Simulation summary

Ag4Ni (Immm)
functional: r2SCAN+rVV10
computed E_g: 0.00 eV

PbSnBe2As4 (I-4), at 2 GPa
functional: HSE12s
computed E_g: 0.54 eV

Al2IrCoBe8 (P-4m2), under uniaxial strain of +1% in the [100] direction, other dimensions fixed
functional: hybrid DFT (HSE06)
remark: doubtful: the k-points may have missed a band edge, or a crossing of bands
computed E_g: 0.67 eV

Ag4YBa (F-43m), with the lattice vectors of BaYPt4
functional: r2SCAN-L
computed E_g: 0.00 eV

Li4SnSiS6 (P1), +4.5% uniaxial strain along [100], other dimensions held
functional: hybrid DFT (HSE06)
computed E_g: 3.45 eV

Cr4Ta5 (I4/mmm), (110) biaxial strain, ε_∥ = -3%, ε_⊥ = 0
functional: r2SCAN-L
computed E_g: 0.00 eV

ordered Cd0.5Zn0.5Se0.875Te0.125 (Pmm2), [001], [100] shear strain component = +4.5%
functional: hybrid DFT (HSE06)
computed E_g: 1.56 eV

cubic GeTe (Fm-3m)
functional: hybrid DFT (HSE06)
computed E_g: 0.39 eV
experiment: GeTe (amorphous): optical gap = 0.7 eV (amorphous)

V2LaB2 (I4/mmm)
functional: DFT-PBEsol
computed E_g: 0.00 eV

Cu2MgO3 (Pmmn), [001], [010] shear strain component = +2.25%
functional: DFT (r2SCAN)
computed E_g: 0.00 eV
experiment: unstrained Cu2MgO3 (Pmmn): band gap = 1.0 eV

RhYP (I4_1md)
functional: hybrid DFT (HSE06)
computed E_g: 0.00 eV

Ag2SrGeSi (I4mm)
functional: PBEsol+SOC
computed E_g: 0.00 eV

GeAs2 (Pbam)
functional: r2SCAN+D3(BJ)
computed E_g: 0.75 eV
experiment: band gap = 1.06 eV

ordered Al0.5Ga0.5N (P-3m1)
functional: DFT (r2SCAN)
computed E_g: 2.30 eV

Mn5Fe4Pd (P4/mmm)
functional: PBEsol+SOC
computed E_g: 0.00 eV

Bi2SnZn (Pmmn)
functional: hybrid DFT (HSE06)
computed E_g: 0.00 eV

VNbTa2C3 (Cm)
functional: DFT (r2SCAN)
computed E_g: 0.00 eV

CuYP2Se6 (P-31c)
functional: B3LYP
computed E_g: 2.28 eV

RhSr2CdO5 (Immm), (001)-plane biaxial strain: -0.75%
functional: PBEsol+DMFT
computed E_g: 0.00 eV

Ni2PtCo3FeMn (P2/m), (001)-plane biaxial strain: +3.6%
functional: DFT (r2SCAN)
computed E_g: 0.00 eV

Cu2ScLuO2Se2 (P4mm), under uniaxial strain of -4.5% in the [110] direction, other dimensions fixed
functional: mBJ
computed E_g: 1.87 eV

ordered Rb0.5K0.5Cu2Cl2I (Pm), (100)-plane biaxial strain: +3%
functional: GLLB-SC
computed E_g: 4.45 eV

SrZnYTaO6 (F-43m)
functional: PBEsol+SOC
computed E_g: 2.32 eV

FeTa2Si2 (P4/mbm), at 6 GPa
functional: r2SCANh
remark: doubtful
computed E_g: 0.37 eV